| Formula | Symmetry | Case | Theory | Result | experiment |
|---|---|---|---|---|---|
| cadmium mercury zinc telluride (CdHgZnTe3) | P3m1 | - | PBEsol | G_VRH 15.42 GPa; VRH-averaged elastic modulus E 41.35 GPa; C11 66.56 GPa; C12 33.74 GPa; C13 28.70 GPa; C33 74.20 GPa | - |
| lead zirconate titanate 50/50 | P4/mmm | - | SevenNet-0 (machine-learned potential) | G_VRH 74.56 GPa; VRH-averaged elastic modulus E 194.3 GPa; C11 261.6 GPa; C12 127.3 GPa; C13 104.3 GPa; C33 281.3 GPa | PbZr0.5Ti0.5O3 (alloy): shear modulus = 30 GPa (ceramic, sample possibly porous) |
| 4H-germanium | - | started as P63/mmc | GFN1-xTB (tight binding) | G_VRH 30.67 GPa; VRH-averaged elastic modulus E 80.23 GPa; C11 113.0 GPa; C12 54.08 GPa; C13 42.54 GPa; C33 122.7 GPa | Ge (Fd-3m): Young's modulus = 131.6 GPa (isotropic aggregate from single-crystal elastic data); Ge (diamond cubic, Fd-3m): shear modulus = 52 GPa (300 K, square root of c44(c11-c12)/2 from single-crystal constants) |
| ordered GaP0.5As0.5 | P3m1 | - | GFN1-xTB (tight binding) | G_VRH 32.41 GPa; VRH-averaged elastic modulus E 82.94 GPa; C11 111.9 GPa; C12 43.40 GPa; C13 34.11 GPa; C33 117.5 GPa | - |
| ordered AlP0.25As0.75 | I-42m | - | GFN1-xTB (tight binding) | G_VRH 30.71 GPa; VRH-averaged elastic modulus E 80.13 GPa; C11 94.72 GPa; C12 55.17 GPa; C13 55.51 GPa; C33 93.69 GPa | - |
| yttrium bismuth niobium oxide (Y2BiNbO7) | Imma | - | MACE-MPA-0 (machine-learned potential) | G_VRH 72.44 GPa; VRH-averaged elastic modulus E 187.0 GPa; Hill-averaged Poisson ratio 0.291; longitudinal sound velocity v_l (polycrystalline) 6.273 km s⁻¹; S-wave velocity of the polycrystalline material 3.406 km s⁻¹; Θ_D (elastic) 466.1 K | - |
| ordered AlAs0.75Sb0.25 | Amm2 | on the lattice of Ga4As3Sb | GFN1-xTB (tight binding) | G_VRH 23.00 GPa; VRH-averaged elastic modulus E 56.73 GPa; Hill-averaged Poisson ratio 0.233; longitudinal sound velocity v_l (polycrystalline) 4.214 km s⁻¹; S-wave velocity of the polycrystalline material 2.485 km s⁻¹; Θ_D (elastic) 279.1 K | - |
| cubic dimagnesium germanide | - | on the lattice of Mg2Si | r2SCAN | G_VRH 51.10 GPa; VRH-averaged elastic modulus E 119.4 GPa; C44 50.37 GPa; S-wave velocity of the polycrystalline material 4.020 km s⁻¹; Θ_D (elastic) 475.6 K | unstrained Mg2Ge (Fm-3m): shear modulus = 46.9 GPa (single crystal, isotropic average of measured single-crystal elastic constants), C44 = 46.5 GPa (sound velocities), Debye temperature = 492 K (from elastic constants measured by sound velocities at 80-300 K) |
| cubic SrTiO3 | Pm-3m | on the lattice of BaTiO3 | PBE | G_VRH 89.80 GPa; VRH-averaged elastic modulus E 217.8 GPa; C11 231.3 GPa; C12 73.93 GPa; C44 98.06 GPa | unstrained SrTiO3 (Pm-3m): shear modulus = 112.8 GPa (pulse-echo ultrasonics at ambient conditions), Young's modulus = 267 GPa, C44 = 124 GPa (single crystal); unstrained SrTiO3 (cubic perovskite, Pm-3m): C11 = 319 GPa (298 K), C12 = 102.5 GPa (single crystal, 295 K) |
| indium monophosphide | R-3m | - | PBEsol | G_VRH 30.96 GPa; VRH-averaged elastic modulus E 79.14 GPa; C11 103.3 GPa; C12 38.25 GPa; C13 28.24 GPa | InP (F-43m): shear modulus = 34.3 GPa (isotropic average of measured elastic constants), Young's modulus = 86 GPa |
| Hg3Zn2CdS3Se3 | P31m | - | PET-OMAD-S (machine-learned potential) | G_VRH 18.17 GPa; VRH-averaged elastic modulus E 49.37 GPa; C11 83.04 GPa; C12 48.91 GPa; C13 40.00 GPa; C33 101.3 GPa | - |
| ordered Si0.5Ge0.5 | Pmc2_1 | - | PBE | G_VRH 54.91 GPa; VRH-averaged elastic modulus E 132.4 GPa | - |
| trigonal Se | P3221 | - | PBE+D3(BJ) | G_VRH 20.17 GPa; VRH-averaged elastic modulus E 49.25 GPa; C11 38.73 GPa; C12 9.97 GPa; C13 28.32 GPa | shear modulus = 6.6 GPa (trigonal gray, polycrystal), Young's modulus = 23.4 GPa (hexagonal, isotropic average of single-crystal elastic constants, ultrasonics), C11 = 18.7 GPa (hexagonal, single crystal, 300 K), C12 = 7.3 GPa (trigonal, single crystal, 298 K), C13 = 25.2 GPa (trigonal, single crystal, 298 K) |
| RuBC | P6_3mc | - | PET-OMat-S (machine-learned potential) | G_VRH 78.30 GPa; VRH-averaged elastic modulus E 216.4 GPa; C11 623.2 GPa; C12 174.3 GPa; C13 149.5 GPa; C33 555.1 GPa | - |
| Al-Pd-Au compound AlPd6Au | P4/mmm | - | SevenNet-0 (machine-learned potential) | G_VRH 31.71 GPa; VRH-averaged elastic modulus E 88.97 GPa; C11 170.2 GPa; C12 143.6 GPa; C13 142.1 GPa; C33 176.2 GPa | - |
| ScBi2FeO6 | R3 | - | SevenNet-0 (machine-learned potential) | G_VRH 39.78 GPa; VRH-averaged elastic modulus E 102.2 GPa; C11 161.4 GPa; C12 78.66 GPa; C13 36.20 GPa; C33 113.3 GPa | - |